First-principles data

## monoclinic Mg₃Nb₂O₈ (space group No. 15), temperature: 300
HSE06 results
c-axis lattice thermal conductivity at 300 K from the Boltzmann transport equation with HSE06: 6.25 W/m-K

## tetragonal AgAlTe₂ (space group No. 115), temperature: 300
HSE06 results
c-axis lattice thermal conductivity at 300 K from the Boltzmann transport equation with HSE06: 2.39 W/m-K
relative increase in HSE06 κ_ph at T = 300 K with all elements monoisotopic: 0.71 %

## trigonal CaAs₂O₆ (space group No. 162), temperature: 300
HSE06 results
c-axis lattice thermal conductivity at 300 K from the Boltzmann transport equation with HSE06: 7.52 W/m-K

## rhombohedral MgScAlO₄ (space group No. 160), temperature: 300
HSE06 results
c-axis lattice thermal conductivity at 300 K from the Boltzmann transport equation with HSE06: 19.43 W/m-K
measured: MgScAlO4 (R-3m): thermal conductivity 6.2 W/(m K) (295 K, dc heated bar)